Within r²SCAN+rVV10, TaNb4N5 [R-3m] (at 8 GPa) is found to have a volume of 10.7 Å3/atom. Ga<sub>3</sub>AlN<sub>3</sub>P [P3m1] was studied in PBE (remark: doubtful: it includes the strain energy of another functional's geometry), where its formation enthalpy equals -0.32 eV/atom. Within optB88-vdW, 2H-molybdenum ditelluride [P6<sub>3</sub>/mmc] (+0.75% (0001) biaxial strain) (remark: doubtful) is found to have a m<sub>e</sub>* of 0.59 m_e. MgZn<sub>5</sub>As<sub>4</sub> (magnesium zinc arsenide) [P-42m] was studied in PET-OMAD-S (machine-learned potential), where its formation enthalpy equals -0.02 eV/atom. Within PBE, MnCo intermetallic [R-3m] (-1% axial strain in the [11-20] direction) is found to have a volume of 10.5 Å3/atom. Ti<sub>2</sub>CoCu intermetallic [P4/mmm] (+2% (100) biaxial strain) was studied in r²SCAN (remark: doubtful), where its calculated electronic band gap equals 0.00 eV. TiTa<sub>3</sub>NbC<sub>5</sub> (titanium tantalum niobium carbide) [R3m] (+0.75% (10-10) biaxial strain) was studied in SevenNet-l3i5 (machine-learned potential), where its ΔE vs. the undeformed cell equals 1.974 meV per atom and its average in-plane normal stress (+ tensile, − compressive) equals 3.775 GPa. Within PBEsol, TiTaRuPt intermetallic [Pmmm] is found to have a B<sub>0</sub> of 247 GPa. Within PW91, SrBaZr<sub>2</sub>O<sub>6</sub> (strontium barium zirconium oxide) [Pmm2] is found to have a calculated electronic band gap of 3.20 eV. Within r²SCAN, WPt<sub>6</sub>Al<sub>6</sub> intermetallic [Cm] (remark: doubtful: it includes the strain energy of another functional's geometry) is found to have a formation enthalpy of -0.68 eV/atom. Within PBEsol, SnSi5 [Amm2] (remark: doubtful: it includes the strain energy of another functional's geometry) is found to have a formation enthalpy of 0.09 eV/atom. RuIrO4 [P21/c] was studied in MACE-MPA-0 (machine-learned potential), where its volume equals 10.1 Å3/atom. In the lab, Bi2STe2 (R-3m) at ambient pressure shows a volume of 32.29 Å³/atom (diffraction). Bi<sub>2</sub>STe<sub>2</sub> [R3m] (P = 3 GPa) was studied in PBE+D3(BJ), where its volume equals 28.6 Å3/atom. monoclinic Li3CuB4C4 [P2/m] was studied in PBE+D3(BJ) (remark: doubtful: it includes the strain energy of another functional's geometry), where its formation enthalpy equals -0.28 eV/atom. Mo2ZrN3 [P-3m1] (+1% biaxial strain in the (0001) plane) was studied in PET-MAD-S 1.6 (machine-learned potential), where its ΔE vs. the undeformed cell equals 3.716 meV per atom and its average in-plane normal stress (+ tensile, − compressive) equals 5.503 GPa. Ga<sub>3</sub>SbS<sub>4</sub> [I4/mmm] (-4.5% biaxial (001) strain at constant perpendicular cell length) was studied in RPBE (remark: doubtful), where its D(E) averaged from about 0.2 eV below to about 0.2 eV above E<sub>F</sub> equals 0.418 states/eV per atom. Within bond-order (force field), ZnCdTe<sub>2</sub> (zinc cadmium telluride) [P3m1] (-2.25% strain along the [11-20] axis, no transverse cell relaxation) is found to have a ΔE vs. the undeformed cell of 2.037 meV per atom and a uniaxial normal stress (compression negative) of -1.203 GPa. beta-quartz silicon dioxide (-0.5% axial strain in the [0001] direction) was studied in WC, where its ΔE vs. the undeformed cell equals 0.107 meV per atom and its uniaxial normal stress (compression negative) equals -0.498 GPa. MnB<sub>2</sub>ZrO<sub>6</sub> [R-3] was studied in MACE-MPA-0 (machine-learned potential), where its arithmetic mean of the Voigt and Reuss shear moduli equals 64.87 GPa, its aggregate Young's modulus Y (VRH) equals 168.4 GPa, its elastic stiffness constant C<sub>11</sub> equals 272.0 GPa, its elastic stiffness constant C<sub>12</sub> equals 111.3 GPa, its elastic stiffness constant C<sub>13</sub> equals 89.49 GPa and its elastic stiffness constant C<sub>33</sub> equals 169.4 GPa. Within PBE, Sr<sub>2</sub>OF<sub>2</sub> [Cmmm] (remark: doubtful: it includes the strain energy of another functional's geometry) is found to have a formation enthalpy of -3.16 eV/atom. In the lab, ZrH2 (I4/mmm) at ambient pressure shows a = 3.506, c = 4.455 Å (diffraction) and a density of 5.6 g/cm³ (298 K). Within PBEsol, tetragonal zirconium dihydride (P = 12 GPa) is found to have a lattice parameter along the a axis of 3.465 angstrom, a length of lattice vector c of 4.135 angstrom, a ρ of 6.237 g cm⁻³, a mean nearest-neighbour distance of 2.017 angstrom, a shortest Zr–X distance (X in the first shell) of 2.017 angstrom and a maximum first-shell bond length around zirconium of 2.017 angstrom. Within PBEsol, NaSn<sub>2</sub> intermetallic [Fmmm] is found to have a D(E) averaged from about 0.2 eV below to about 0.2 eV above E<sub>F</sub> of 0.433 states/eV per atom, a Fermi-surface average of v<sub>F</sub> of 9.343 10⁵ m/s and an E − E(I4/mmm) of 2.07 meV per atom. KBiO2 [R-3m] (at 7.5 GPa) was studied in PBEsol, where its m<sub>e</sub>* equals 0.32 m_e. TaW intermetallic [Cmmm] was studied in PET-OMat-S (machine-learned potential) (remark: without LO-TO splitting), where its maximum zone-center phonon frequency (no LO-TO splitting) equals 185 cm^-1.